Calculated properties

Task: estimate the r²SCAN result for ThCo2Sn2 (P4/nmm, #129).
Answer: average volume per atom 19.9 Å3/atom

Q: What does r²SCAN+rVV10 give for BaNbO2N (P4/mmm)?
A: The average volume per atom is 13.8 Å3/atom.

Q: What does r²SCAN give for LaRuSi2 (P2_1/m, #11)?
A: The average volume per atom is 19.1 Å3/atom.

Task: estimate the r²SCAN+U result for CaNiP2O7 (P-1, #2).
Answer: average volume per atom 11.3 Å3/atom
As measured, it has a volume of 11.32 Å³/atom (diffraction).

Q: What does rev-vdW-DF2 give for AsS2 (C2/m)?
A: The average volume per atom is 21.4 Å3/atom.

Task: estimate the r²SCAN result for AgNiF3 (Cmcm, #63).
Answer: average volume per atom 12.0 Å3/atom

Q: What does r²SCAN give for Fe2CoB2 (Cmmm, #65)?
A: The average volume per atom is 8.9 Å3/atom.

Task: estimate the HSE06+D3 result for Cd3BeTe4 (P-43m, #215).
Answer: average volume per atom 30.0 Å3/atom

Task: estimate the r²SCAN result for V5Se4 (I4/m, #87) (NSP calculation).
Answer: average volume per atom 15.9 Å3/atom

Task: estimate the r²SCAN result for CaBe2N2 (P-3m1).
Answer: average volume per atom 9.1 Å3/atom
When CaBe2N2 (I4/mcm) is measured, the volume is 10.64 Å³/atom (diffraction).

Task: estimate the r²SCAN result for Mg2HgTe3 (I-4m2, #119).
Answer: average volume per atom 34.4 Å3/atom

Task: estimate the r²SCAN+rVV10 result for Sr3PdAs2 (Pnma, #62).
Answer: average volume per atom 27.5 Å3/atom